First-principles data

| compound | symmetry | case | theory | remark | calculated minimum direct energy gap [eV] | experimental value |
|---|---|---|---|---|---|---|
| MgZnO2 | P-6m2 | at 2 GPa | DFT-HSE06 | - | 3.705 | MgZnO2 (alloy, P63mc): band gap 4.5 eV (film) |
| tetragonal CaWO₄ | - | +0.75% shear strain between [001] and [110] | DFT-r2SCAN | doubtful: the cell may not be fully relaxed | 4.600 | - |
| monoclinic Hg1 N2 | C2/m | - | sX-LDA | - | 1.443 | - |
| LiTlO | R-3m | - | DD-RSH-CAM | - | 2.768 | - |
| MgSnO2 | I4mm | - | DFT (LDA) | - | 2.057 | - |
| tetragonal YNbO4 | I41/a | +1.5% uniaxial strain along [001] | mTASK | - | 5.340 | unstrained YNbO4 (C2/c): band gap 4.1 eV (powder, absorption edge and luminescence excitation) |
| tetragonal As1 In1 O4 | I4₁/a | - | HSE06@PBE | - | 3.221 | - |
| chalcopyrite MgSiP₂ | - | +2.25% shear strain between [100] and [001] | TASK | - | 2.118 | unstrained MgSiP2 (chalcopyrite, I-42d): band gap 2.34 eV (UV-vis-NIR transmittance) |